{"compound": "Cu2ZnSnS4", "space_group": "I-4", "method": "HSE06", "calculated minimum direct band gap [eV]": 1.43, "calculated SOC-corrected band gap [eV]": 1.43, "ρ_calc [g/cm^3]": 4.51, "decomposition energy (negative if stable) [meV per atom]": -19, "experimental value": "density = 4.6 g/cm³ (kesterite, X-ray density from cell and atomic weights, approximate)"}
{"compound": "α-lead(IV) oxide", "method": "r2SCANh", "cell volume per atom [Å3/atom]": 13.5, "experimental value": "volume = 13.49 Å³/atom (diffraction)"}
{"compound": "In2AlN3", "space_group": "Cmc2_1", "system": "(100) surface", "method": "r2SCAN+rVV10", "surface energy per unit area [J/m²]": 1.91}
{"compound": "Co8Al16O", "space_group": "R-3m", "system": "no spin", "method": "r²SCAN", "cell volume per atom [Å3/atom]": 12.6}
{"compound": "Hg2CdTe3", "space_group": "Cmc2_1", "method": "r2SCAN+rVV10", "cell volume per atom [Å3/atom]": 34.7}
{"compound": "LaSm3Fe4O12", "space_group": "Pm", "method": "r2SCAN+U", "enthalpy of formation [eV per atom]": -2.84}
{"compound": "Ta2Nb8C9", "space_group": "C2", "system": "no spin", "method": "r²SCAN", "enthalpy of formation [eV per atom]": -0.68}
{"compound": "AgCd2AlS4", "space_group": "Pmn2_1", "system": "(110) surface", "method": "r2SCAN+rVV10", "surface energy per unit area [J/m²]": 0.48}
{"compound": "Zr6AlTe2", "space_group": "P-62m", "method": "r²SCAN", "ρ_calc [g/cm^3]": 6.92, "decomposition energy (negative if stable) [meV per atom]": 5, "cohesive energy [eV per atom]": 5.33, "density of states at the Fermi level [per eV per atom]": 0.76}
{"compound": "PdCd7Si8As4P12", "space_group": "P1", "method": "r2SCANh", "magnetization M [μB per atom]": 0.00}
{"compound": "zirconium digermanide (ZrGe2)", "space_group": "Cmcm", "method": "r2SCAN+rVV10", "cell volume per atom [Å3/atom]": 18.1, "experimental value": "volume = 17.78 Å³/atom (diffraction)"}
{"compound": "Tl2SnAs2Se6", "space_group": "P-3", "method": "vdW-DF3-opt2", "calculated band-gap energy [eV]": 0.47, "experimental value": "band gap = 1.08 eV (powder, diffuse reflectance)"}
{"compound": "Ti6CN", "space_group": "P-31c", "method": "a calculation of the electrons' pair interaction (RPA screening on LDA's bands, with Morel-Anderson retardation)", "Morel–Anderson pseudopotential for 25 meV phonons": 0.13}
{"compound": "ZnSiAsP", "space_group": "I212121", "method": "HSE06", "calculated minimum direct band gap [eV]": 1.84}
{"compound": "layered perovskite distrontium ruthenate", "method": "r²SCAN", "modulus of rigidity [GPa]": 78, "tensile modulus [GPa]": 199, "experimental value": "shear modulus = 66.8 GPa (a Voigt average, at room temperature, from the elastic constants, on a single crystal)"}
{"compound": "Ta2NbTe6", "space_group": "C2/m", "system": "(20-1) surface", "method": "vdW-DF3-opt2", "vacuum work function [eV]": 5.03}
{"compound": "Pt6Si5", "space_group": "P2_1/m", "system": "(103) surface", "method": "r²SCAN", "surface energy per unit area [J/m²]": 1.57}
{"compound": "Tb5Zn4In", "space_group": "P4/mmm", "system": "(001) surface", "method": "r²SCAN", "surface energy per unit area [J/m²]": 1.29}
{"compound": "Cu3Ga3Te4Se2", "space_group": "C2", "system": "(11-1) surface", "method": "r²SCAN", "surface energy per unit area [J/m²]": 0.37}
{"compound": "MgTi3N", "space_group": "Pm-3m", "system": "(211) surface", "method": "r²SCAN", "surface energy per unit area [J/m²]": 2.26}
{"compound": "CdS2O6F2", "space_group": "P-3", "method": "r2SCAN+rVV10", "cell volume per atom [Å3/atom]": 14.3}
{"compound": "inverse trirutile Cr2TeO6", "system": "(110) surface", "method": "r²SCAN", "surface energy per unit area [J/m²]": 1.25}
{"compound": "Ag2PbZnTe3S", "space_group": "Cm", "method": "r2SCAN+rVV10", "modulus of rigidity [GPa]": 12, "tensile modulus [GPa]": 32}
{"compound": "Ho2Pd2Pb", "space_group": "P4/mbm", "system": "(100) surface", "method": "r²SCAN", "vacuum work function [eV]": 3.24}